First-principles data

1. tetragonal TiIr5P (space group P4/mmm, tetragonal): PBEsol N(E) within ~0.2 eV of EF 0.512 states/eV per atom, VRH shear modulus G 163.1 GPa, isotropic Young's modulus in the Voigt–Reuss–Hill (VRH) scheme 416.8 GPa, C11 497.7 GPa, C12 223.2 GPa, C13 215.3 GPa
2. tetragonal LaRu2SiAs (space group I4mm, tetragonal), under biaxial strain of -1% in the (001) plane: LDA+SOC N(E) within ~0.2 eV of EF 0.480 states/eV per atom
3. HfRhPtPd (space group Pmmm): HSE06 N(E) within ~0.2 eV of EF 0.596 states/eV per atom, mean carrier speed at the Fermi energy 4.087 10⁵ m/s
4. orthorhombic AgAuO2 (space group Pmmm, orthorhombic), at the lattice parameters of AgCuO2: rMS-RPBEl N(E) within ~0.2 eV of EF 0.271 states/eV per atom, mean carrier speed at the Fermi energy 3.471 10⁵ m/s
5. orthorhombic ordered W0.8Mo0.2 (space group Fmmm, orthorhombic), under uniaxial strain of +2.4% in the [010] direction: BLYP N(E) within ~0.2 eV of EF 0.536 states/eV per atom
6. dhcp Pd, under uniaxial strain of -1.6% in the [11-20] direction: vdW-DF-cx N(E) within ~0.2 eV of EF 2.112 states/eV per atom, mean carrier speed at the Fermi energy 2.438 10⁵ m/s, strain energy 1.865 meV atom⁻¹, stress along the uniaxial loading direction (positive for tension) -2.823 GPa
7. hexagonal Cu5In (space group P-62m, hexagonal): PBEsol+SOC N(E) within ~0.2 eV of EF 0.295 states/eV per atom
8. tetragonal Sr2RuRhGe2 (space group P-4m2, tetragonal): r²SCAN-L N(E) within ~0.2 eV of EF 0.567 states/eV per atom
9. hexagonal HfNbAsP (space group P-6m2, hexagonal), at the lattice parameters of HfZrAsP: HSE06 N(E) within ~0.2 eV of EF 0.399 states/eV per atom
10. cubic Sr2ScRuO6 (space group Fm-3m, cubic), at the lattice parameters of Ba2ScRuO6: LDA N(E) within ~0.2 eV of EF 0.486 states/eV per atom, spin polarization around the Fermi energy 14.14 %, largest single-site spin moment (m_max) 1.076 μ_B; vs lab value: unstrained Sr2ScRuO6 (P21/c): ordered moment 1.97 μB (for Ru, 3 K, neutron powder diffraction)
11. BaCa (space group R-3m): r2SCAN N(E) within ~0.2 eV of EF 1.327 states/eV per atom, mean carrier speed at the Fermi energy 2.745 10⁵ m/s, unscreened plasma energy averaged over polarisation directions 2.389 eV, free-carrier plasma energy in the ab plane 2.548 eV, free-carrier plasma energy in the c direction 2.034 eV, (ρλ)_avg over directions 30.79 10⁻¹⁶ Ω m²
12. tetragonal ZrTaRu2 (space group P4/mmm, tetragonal): PBEsol N(E) within ~0.2 eV of EF 0.823 states/eV per atom, mean carrier speed at the Fermi energy 3.401 10⁵ m/s